Simulation summary

When Sc substituting for Zr in half-Heusler ZrPdGe in F-43m (1 in 8) is calculated with LDA, the calculated largest eigenvalue gap in the neighborhood of the Fermi level is 0.644 eV and the calculated highest occupied to lowest unoccupied eigenvalue gap is 0.000 eV.

When As substituting for Sn (next to 1 Ge and 3 Si) in Si8Ge3Sn5 in P1 (1 in 10) is calculated with HSE06, the calculated largest eigenvalue gap in the neighborhood of the Fermi level is 0.431 eV and the calculated highest occupied to lowest unoccupied eigenvalue gap is 0.000 eV.

We ran r2SCAN+D3(BJ) on Sn replacing Ti (Sn_Ti) in BaO3Ti in Amm2 (site fraction 1/8) and found that its calculated largest eigenvalue gap in the neighborhood of the Fermi level is 2.780 eV and its calculated highest occupied to lowest unoccupied eigenvalue gap is 2.780 eV. Experiment gives undoped BaO3Ti (P4mm) a band gap of 3.2 eV.

We ran r2SCAN on Mn replacing Ir (Mn_Ir) in H6IrMgNa in F-43m (site fraction 1/4) and found that its calculated largest eigenvalue gap in the neighborhood of the Fermi level is 2.666 eV and its calculated highest occupied to lowest unoccupied eigenvalue gap is 0.000 eV.

When neutral P on the Ga site (P_Ga) in GaO2PS2 in P1 (36-atom host supercell) is calculated with r2SCAN+rVV10, the calculated largest eigenvalue gap in the neighborhood of the Fermi level is 3.347 eV and the calculated highest occupied to lowest unoccupied eigenvalue gap is 3.347 eV.

We ran HSE06 on GaAlAs2 in P3m1 and found that its calculated largest eigenvalue gap in the neighborhood of the Fermi level is 1.708 eV and its calculated highest occupied to lowest unoccupied eigenvalue gap is 1.708 eV.

When a neutral Se interstitial (Se_i) in MgS5SeZn5 in R3m (48-atom host supercell) is calculated with PBEsol, the calculated largest eigenvalue gap in the neighborhood of the Fermi level is 1.481 eV and the calculated highest occupied to lowest unoccupied eigenvalue gap is 1.481 eV.

When MnO8Sc2Te in Cmmm is calculated with PBEsol0, the calculated largest eigenvalue gap in the neighborhood of the Fermi level is 3.131 eV, the calculated highest occupied to lowest unoccupied eigenvalue gap is 3.131 eV and the largest local spin magnetic moment μ_spin is 2.729 μB.

We ran LC-ωPBE on Ru replacing vanadium (Ru_V) in high-pressure delta-O5V2 (site fraction 1/8) and found that its calculated largest eigenvalue gap in the neighborhood of the Fermi level is 7.338 eV, its calculated highest occupied to lowest unoccupied eigenvalue gap is 7.338 eV, its total spin moment per cell is 3 μB and its largest local spin magnetic moment μ_spin is 1.537 μB. Experiment gives undoped O5V2 (orthorhombic Pmmn) an optical gap of 2.08 eV (powder, 300 K, UV-vis diffuse reflectance).

We ran HSE06 on neutral Hf on the Cu site (Hf_Cu) in CuHfKS3 in Cmcm (36-atom host supercell) and found that its calculated largest eigenvalue gap in the neighborhood of the Fermi level is 1.490 eV and its calculated highest occupied to lowest unoccupied eigenvalue gap is 0.000 eV. In experiments on CuHfKS3 (Cmcm), the optical gap is 1.7 eV (roughly, at an unstated temperature, by diffuse reflectance, on a powder).

When rhombohedral AlBiO3 in R3c is calculated with HSE06, the calculated largest eigenvalue gap in the neighborhood of the Fermi level is 4.138 eV and the calculated highest occupied to lowest unoccupied eigenvalue gap is 4.138 eV.

When Al4As4GaSb in F222 is calculated with HSE06, the calculated largest eigenvalue gap in the neighborhood of the Fermi level is 1.613 eV and the calculated highest occupied to lowest unoccupied eigenvalue gap is 1.613 eV.

When Cd3SSe2 in P31m is calculated with HSE06, the calculated largest eigenvalue gap in the neighborhood of the Fermi level is 1.702 eV and the calculated highest occupied to lowest unoccupied eigenvalue gap is 1.702 eV.

We ran HISS on Bi replacing As (Bi_As) (site 6 of 7) in Al3As7Ga5P in P1 (site fraction 1/14) and found that its calculated largest eigenvalue gap in the neighborhood of the Fermi level is 1.993 eV and its calculated highest occupied to lowest unoccupied eigenvalue gap is 1.993 eV.

When Bi replacing Ge (Bi_Ge) (site 2 of 4) in Ge8Si7Sn in C2 (site fraction 1/24) is calculated with HSE06, the calculated largest eigenvalue gap in the neighborhood of the Fermi level is 0.676 eV and the calculated highest occupied to lowest unoccupied eigenvalue gap is 0.000 eV.

When Al3As3Ga5P5 in P1 is calculated with HSE06, the calculated largest eigenvalue gap in the neighborhood of the Fermi level is 1.173 eV and the calculated highest occupied to lowest unoccupied eigenvalue gap is 1.173 eV.